Simulation summary

At the PBE0@PBE level, rhombohedral Ge3N8Si3 (R3) shows a computed largest spacing between adjacent energy levels near the Fermi level of 4.920 eV and a computed HOMO-LUMO gap of 4.920 eV. According to PBE+D3(BJ), Ge3SiO8 (C2) has a computed largest spacing between adjacent energy levels near the Fermi level of 3.905 eV and a computed HOMO-LUMO gap of 3.905 eV. At the PBEsol+U level, cubic F6NiZr (Fm-3m) (remark: doubtful) shows a computed largest spacing between adjacent energy levels near the Fermi level of 5.087 eV. According to LAK, a neutral missing Ge atom (4-fold site) in orthorhombic Ge2N4Si (Imma) (28-atom cell) has a computed largest spacing between adjacent energy levels near the Fermi level of 1.969 eV and a computed HOMO-LUMO gap of 0.000 eV. At the DFT-HSE06 level, a neutral As-on-Ga antisite (site 2 of 2) in rhombohedral AlAs2Ga (R3m) (32-atom cell) shows a computed largest spacing between adjacent energy levels near the Fermi level of 0.355 eV, a computed HOMO-LUMO gap of 0.355 eV, a total spin magnetic moment of the cell of 0.000 Bohr magnetons and a maximum spin magnetic moment on a single atom of 0.000 Bohr magnetons. At the HSE06@PBE level, Na6S2O8FCl (Fm-3m) shows a computed largest spacing between adjacent energy levels near the Fermi level of 6.633 eV and a computed HOMO-LUMO gap of 6.633 eV. At the revPBE+D3 level, tetragonal AuORb (I4/mmm) shows a computed largest spacing between adjacent energy levels near the Fermi level of 1.585 eV and a computed HOMO-LUMO gap of 1.585 eV. According to DFT-HSE06, a neutral Al vacancy in CuAlTi2O6 (R3) (40-atom cell) has a computed largest spacing between adjacent energy levels near the Fermi level of 0.976 eV, a computed HOMO-LUMO gap of 0.829 eV, a total spin magnetic moment of the cell of 3 Bohr magnetons and a maximum spin magnetic moment on a single atom of 0.786 Bohr magnetons. According to DFT-PBEsol, hexagonal MgO2Zn (P-6m2) has a computed largest spacing between adjacent energy levels near the Fermi level of 1.211 eV and a computed HOMO-LUMO gap of 1.211 eV. When Mg0.5Zn0.5O (alloy) is measured, the band gap is 4.5 eV (film, metastable solid solution). At the revPBE level, Zn6S5Se (P3m1) shows a computed largest spacing between adjacent energy levels near the Fermi level of 1.555 eV and a computed HOMO-LUMO gap of 1.555 eV. According to HSEsol, P substituting for N (site 2 of 2) in ScAl5N6 (C2/m) (1 in 18) has a computed largest spacing between adjacent energy levels near the Fermi level of 3.354 eV and a computed HOMO-LUMO gap of 3.354 eV. At the HSEsol level, hexagonal copper indium sulfide (P63/mmc) shows a computed largest spacing between adjacent energy levels near the Fermi level of 1.979 eV and a computed HOMO-LUMO gap of 1.979 eV. In experiments on CuInS2 (chalcopyrite, I-42d), the band gap is 1.53 eV (single crystal, 300 K, spectroscopic ellipsometry). At the DFT-PBEsol level, a Cd dopant on a Li site in lithium fluoride (1 in 16) shows a computed largest spacing between adjacent energy levels near the Fermi level of 5.098 eV and a computed HOMO-LUMO gap of 0.000 eV. In experiments on undoped LiF (Fm-3m), the band gap is 14.2 eV (bulk). At the DFT-HSE06 level, rhombohedral AlInS3 (R32) shows a computed largest spacing between adjacent energy levels near the Fermi level of 2.312 eV and a computed HOMO-LUMO gap of 2.312 eV. According to DFT-HSE06, a neutral In-on-Al antisite (site 2 of 3) in Sc2InAl3N6 (Cm) (36-atom cell) has a computed largest spacing between adjacent energy levels near the Fermi level of 3.083 eV and a computed HOMO-LUMO gap of 3.083 eV. At the HSEsol level, a neutral S vacancy (next to 2 Hf and 1 Zr) in a sheet of Hf2ZrS6 (27-atom cell) shows a computed largest spacing between adjacent energy levels near the Fermi level of 1.855 eV, a computed HOMO-LUMO gap of 0.354 eV and a maximum spin magnetic moment on a single atom of 0.205 Bohr magnetons. According to DFT-HSE06, rhombohedral Al2GaInO6 (R3) has a computed largest spacing between adjacent energy levels near the Fermi level of 4.668 eV and a computed HOMO-LUMO gap of 4.668 eV. At the DFT-HSE06 level, a neutral S-on-Se antisite (site 4 of 4) in trigonal SSeW (P3m1) (36-atom cell) shows a computed largest spacing between adjacent energy levels near the Fermi level of 1.116 eV and a computed HOMO-LUMO gap of 1.116 eV. When SSeW (P3m1) is measured, the optical gap is 1.84 eV (film, 1 layer, photoluminescence band centre). At the HSE06@PBE level, rhombohedral alumina (R-3) shows a computed largest spacing between adjacent energy levels near the Fermi level of 7.481 eV and a computed HOMO-LUMO gap of 7.481 eV. Experiment gives Al2O3 (α, R-3c) a band gap of 8.7 eV (single crystal). According to DFT-r2SCAN, a H dopant on an O site in tetragonal zirconia (1 in 16) has a computed largest spacing between adjacent energy levels near the Fermi level of 4.038 eV and a computed HOMO-LUMO gap of 0.180 eV. In the lab, undoped ZrO2 (tetragonal, P42/nmc) shows a band gap of 5.8 eV. According to DFT-PBE, a Si dopant on an Al site in rhombohedral AlCdInO4 (R3m) (1 in 4) has a computed largest spacing between adjacent energy levels near the Fermi level of 0.772 eV and a computed HOMO-LUMO gap of 0.000 eV. According to AM05, hexagonal zinc sulfide has a computed largest spacing between adjacent energy levels near the Fermi level of 2.196 eV and a computed HOMO-LUMO gap of 2.196 eV. Experiment gives ZnS (P63mc) a band gap of 3.91 eV (2H, 2 K, gap at Gamma). According to PBE0@PBE, tetragonal Mg2N4SiSn (I-4) has a computed largest spacing between adjacent energy levels near the Fermi level of 4.221 eV and a computed HOMO-LUMO gap of 4.221 eV. According to HSE06@PBE, a neutral S-on-Mo antisite (site 3 of 3) in orthorhombic Mo3S8W (Pmm2) (24-atom cell) (remark: doubtful) has a computed largest spacing between adjacent energy levels near the Fermi level of 0.564 eV. At the DFT-PBEsol level, the neutral Cu interstitial in NaCl-type rubidium hydride (32-atom cell) shows a computed largest spacing between adjacent energy levels near the Fermi level of 1.750 eV and a computed HOMO-LUMO gap of 0.000 eV. As measured, undoped RbH (Fm-3m) has an optical gap of 4.91 eV (at an unstated temperature, by optical transmission). According to DFT-r2SCAN, ZnNi3O4 (R-3m) has a computed largest spacing between adjacent energy levels near the Fermi level of 2.142 eV and a computed HOMO-LUMO gap of 2.142 eV. At the DFT-PBEsol level, a neutral missing O atom (site 2 of 10) in monoclinic NbO10Ta3 (Pm) (28-atom cell) (remark: doubtful: the moment doesn't fit the electron count, so bands are partly filled on this k-mesh) shows a computed largest spacing between adjacent energy levels near the Fermi level of 2.120 eV and a computed HOMO-LUMO gap of 0.000 eV. At the HSE06@PBE level, TaCl2I2 (Immm) shows a computed largest spacing between adjacent energy levels near the Fermi level of 1.900 eV and a computed HOMO-LUMO gap of 1.900 eV. According to DFT (LDA), Al5Sb4Bi (I-4m2) has a computed largest spacing between adjacent energy levels near the Fermi level of 0.768 eV and a computed HOMO-LUMO gap of 0.768 eV. At the DFT-PBE level, a neutral Al vacancy in wurtzite AlAs (P63mc) (36-atom cell) shows a computed largest spacing between adjacent energy levels near the Fermi level of 1.572 eV and a computed HOMO-LUMO gap of 0.000 eV. In experiments on undoped AlAs (cubic, F-43m), the band gap is 2.16 eV (indirect). At the DFT-r2SCAN level, rhombohedral MgO3Zn2 (R3) shows a computed largest spacing between adjacent energy levels near the Fermi level of 2.013 eV and a computed HOMO-LUMO gap of 2.013 eV. Measurements on MgO3Zn2 (alloy, P63mc) find a band gap of 3.99 eV (film, optical transmission). According to DFT-PBE, monoclinic MnTe3Zn2 (Cm) has a computed largest spacing between adjacent energy levels near the Fermi level of 1.217 eV and a computed HOMO-LUMO gap of 1.217 eV.